Formula, Space group, System, Functional, Remark, Result, measured
orthorhombic TiZr2MoSi8, "Amm2, #38", lattice parameters set to HfZr2TiSi8 values, DFT-PBEsol, -, DOS near EF (about ±0.4 eV) 0.469 states/eV per atom, -
monoclinic MoNb3S8, "Cm, #8", "under biaxial strain of +2.4% in the (100) plane, other dimensions fixed", DFT (LDA), -, DOS near EF (about ±0.4 eV) 0.536 states/eV per atom, -
trigonal Pt3VSe8, "P-3m1, #164", -, optB86b-vdW, -, DOS near EF (about ±0.4 eV) 0.388 states/eV per atom; electron spin polarization in an energy window around EF 41.44 %; highest spin magnetic moment among all atomic sites 1.609 μ_B, -
trigonal Co5HgO6, "P3m1, #156", pressure: 8 GPa, DFT-r2SCAN, -, DOS near EF (about ±0.4 eV) 0.388 states/eV per atom; electron spin polarization in an energy window around EF -52.21 %; highest spin magnetic moment among all atomic sites 2.618 μ_B, -
L10 FePt, -, pressure: 1.5 GPa, LDA (VWN), -, DOS near EF (about ±0.4 eV) 1.262 states/eV per atom; highest spin magnetic moment among all atomic sites 2.823 μ_B, "FePt (P4/mmm): ordered moment 2.8 μB (for Fe, by neutron diffraction, on a bulk sample)"
orthorhombic K4Sb3, "Cmcm, #63", -, DFT-PBE, -, DOS near EF (about ±0.4 eV) 0.338 states/eV per atom, -
Hf3NbO8, P-4m2, +2% biaxial strain in the (001) plane, DFT-PBEsol, "doubtful: the average over energy may be far from the value at the Fermi level itself, and can even change the other way", DOS near EF (about ±0.4 eV) 0.253 states/eV per atom, -
trigonal NbSiC2, "P3m1, #156", P3m1 atomic arrangement with 25% mixed pairs, DFT-PBEsol, -, DOS near EF (about ±0.4 eV) 0.288 states/eV per atom, -
rhombohedral Pb3Ba, "R-3m, #166", -, DFT-PBE, -, DOS near EF (about ±0.4 eV) 0.538 states/eV per atom, -
trigonal Nb3WSe7Te, "P3m1, #156", -, vdW-DF2, doubtful, DOS near EF (about ±0.4 eV) 0.607 states/eV per atom, -
monoclinic NiTi7Si8, "Pm, #6", under biaxial strain of -2.25% in the (001) plane, DFT-PBE, -, DOS near EF (about ±0.4 eV) 0.526 states/eV per atom; strain energy per atom 11.33 meV atom⁻¹; mean in-plane stress σ∥ (positive = tensile) -6.013 GPa, -
PdNi, Pmmn, spins alternating (110) planes, DFT-PBE, doubtful, DOS near EF (about ±0.4 eV) 1.888 states/eV per atom, -
tetragonal La-4310, -, -, DFT-PBEsol, -, DOS near EF (about ±0.4 eV) 0.233 states/eV per atom; electron spin polarization in an energy window around EF -10.69 %, -
tetragonal MoCr2O9, "P4/mmm, #123", pressure: 10 GPa, DFT-PBE, doubtful, DOS near EF (about ±0.4 eV) 0.448 states/eV per atom, -
Si8Ge3C3Sn2, P3m1, -1% uniaxial strain along [0001], DFT-PBE, -, DOS near EF (about ±0.4 eV) 0.196 states/eV per atom; strain energy per atom 1.030 meV atom⁻¹; applied uniaxial stress (σ > 0 for tension) -1.849 GPa, -
orthorhombic VNbTi2O8, "Cmm2, #35", pressure: 3 GPa, RPBE, -, DOS near EF (about ±0.4 eV) 0.377 states/eV per atom; electron spin polarization in an energy window around EF 78.46 %; highest spin magnetic moment among all atomic sites 1.464 μ_B, -
trigonal Mo2Fe, "P-3m1, #164", P-3m1 atomic arrangement with 42% mixed pairs, DFT-PBEsol, -, DOS near EF (about ±0.4 eV) 0.900 states/eV per atom; electron spin polarization in an energy window around EF 9.78 %; highest spin magnetic moment among all atomic sites 2.092 μ_B; energy relative to the P-3m1 ordering with 50% unlike pairs -8.189 meV atom⁻¹, -
tetragonal chromium mononitride (CrN), "I4/mmm, #139", under biaxial strain of +1% in the (001) plane, DFT-PBEsol, doubtful, DOS near EF (about ±0.4 eV) 0.618 states/eV per atom, -
orthorhombic Al8Cu3Pt2Co3, "Pmm2, #25", under biaxial strain of +1.2% in the (001) plane, vdW-DF-C09, -, DOS near EF (about ±0.4 eV) 0.397 states/eV per atom, -
WHf2TiS5Se3, Pm, -, r²SCAN+D3(BJ), -, DOS near EF (about ±0.4 eV) 0.329 states/eV per atom, -
orthorhombic Co6GeSi5, "Pmm2, #25", uniaxial strain ε = -0.75% along [001], DFT-PBEsol, -, DOS near EF (about ±0.4 eV) 0.697 states/eV per atom; electron spin polarization in an energy window around EF -5.43 %; highest spin magnetic moment among all atomic sites 0.417 μ_B; strain energy per atom 0.657 meV atom⁻¹; applied uniaxial stress (σ > 0 for tension) -2.517 GPa, -
tetragonal Cu3YBa2O8, "P4/mmm, #123", -, AM05, -, DOS near EF (about ±0.4 eV) 0.566 states/eV per atom, -
yavapaiite-type MoBaP2O8, -, uniaxial strain ε = -1% along [001], DFT-PBEsol, doubtful, DOS near EF (about ±0.4 eV) 0.241 states/eV per atom; electron spin polarization in an energy window around EF 99.08 %, -
Ta2NbN3, Imm2, "-2.25% uniaxial strain along [010], other dimensions held", DFT-PBEsol, -, DOS near EF (about ±0.4 eV) 0.094 states/eV per atom; strain energy per atom 15.17 meV atom⁻¹; applied uniaxial stress (σ > 0 for tension) -20.34 GPa, -